Computed values

formula  symmetry  system  functional  remark  average volume per atom [Å3/atom]  observed
HgGaCl4  P-1  -1.2% uniaxial strain along [100]  rev-vdW-DF2  -  27  -
Nb5 Si3  I4/mcm, #140  uniaxial strain ∥ [100]: -1.5%  r2SCAN  -  16  unstrained Nb5 Si3 (I4/mcm): volume = 15.91 Å³/atom (diffraction)
Ba3 Ca1 Ir4 Ta4  I4mm, #107  -  SG4  -  26  -
Ge4 Ni3 Pt1  Pm, #6  uniaxial strain ∥ [010]: +1.5%  PBEsol  -  14  -
Au3 Cu2  R-3m, #166  -  EAM (force field)  -  15  -
Ge1 In2 O6 Zn1  R3, #146  uniaxial strain ∥ [0001]: -0.8%  HSE06  -  11  -
Ge1 Pt1 W1  Pnma, #62  -  r2SCAN+SOC  doubtful: the cell's symmetry or starting geometry may have kept it from a lower structure  15  -
F4 Xe1  I4/m, #87  at 2 gigapascals  PET-OMAD-S+D3(BJ) (machine-learned potential)  -  14  -
Zr3W2  I4/mmm  -1.6% uniaxial strain along [001]  r2SCAN+SOC  -  20  -
N1 O2 Sr1 Ta1  Pmc2₁, #26  uniaxial strain ∥ [010]: +2%  r2SCAN  -  13  -
Fe7 Ni3 Pd1 Ru3  P4mm, #99  -  r2SCAN  doubtful  12  -
Bi1 In1 S2  C2/m, #12  at 6 gigapascals  SevenNet-0 (machine-learned potential)  -  23  -